Within PBE0@PBE, GeSi2N4 (P21/m) (-1% biaxial strain in the (001) plane) is found to have a computed band gap of 5.91 eV.

Within PET-OMAD-S (machine-learned potential), Ti2MoPtSi4 (Pm) (+2% biaxial strain in the (001) plane) is found to have an energy relative to the unstrained cell of 9.300 meV/atom and a mean in-plane stress, positive in tension of 4.795 GPa.

Within DFT-r2SCAN, TiMoN2 (P-6) (+2% uniaxial strain along [11-20]) (remark: doubtful) is found to have a density of states within about 0.4 eV of the Fermi level of 0.213 states/eV per atom.

rhombohedral ordered Al₀.₅Ga₁.₅O₃ (R3) was studied in DFT-PBEsol, where its density equals 5.861 g/cm³, its mean distance to the nearest neighbour equals 1.907 Å, its lattice constant a equals 4.944 Å, its lattice constant c equals 13.34 Å and its mean distance from the Ga site to its 6 nearest neighbours equals 2.003 Å.

Within DFT-PBEsol, rhombohedral AlPt (R3̄m) (constrained to the NiPt lattice) is found to have a computed band gap of 0.00 eV. In experiments on unstrained AlPt (P213), the band gap is 0 eV (a metal, no gap).

Within DFT-HSE06, monoclinic ZrS₃ (P2₁/m) is found to have a computed band gap of 1.99 eV. In the lab, it shows an optical gap of 2.2 eV (ZrSe3 type, optical absorption).

monoclinic NaNi₅O₆ (C2/m) was studied in PBE+U, where its lattice constant a equals 5.213 Å, its lattice constant b equals 9.023 Å, its lattice constant c equals 5.200 Å and its β of the conventional cell equals 109.6 °.

hexagonal RbSr₂AsI₂ (P6̄m2) was studied in DFT-PBEsol, where its elastic Debye temperature equals 172.3 K.

Within SevenNet-0 (machine-learned potential), orthorhombic Ga₆NP₅ (C222) is found to have a shear modulus (Hill average) of 30.12 GPa, a Young's modulus (Hill average) of 79.24 GPa, a Poisson's ratio (Hill average) of 0.316, a Vickers hardness (empirical estimate) of 4.547 GPa, a longitudinal speed of sound in a polycrystal of 5.151 km/s and a transverse speed of sound in a polycrystal of 2.674 km/s.

15R-ZnS (R3m) (under uniaxial strain of -3.6% in the [112̄0] direction) was studied in PET-OMat-S (machine-learned potential), where its volume equals 19.9 Å³ per atom. When unstrained ZnS (15-layer polytype, R3m) is measured, the volume is 19.85 Å³/atom (diffraction).

Within DFT-PBEsol, monoclinic GaAlO₃ (Cm) is found to have a shortest distance from O to its first shell of neighbours of 1.777 Å and a longest distance from O to its first shell of neighbours of 2.048 Å.

Within r²SCAN+D3(BJ)-ATM, K2TaNbO6 (Fm-3m) is found to have a computed smallest direct gap of 2.256 eV.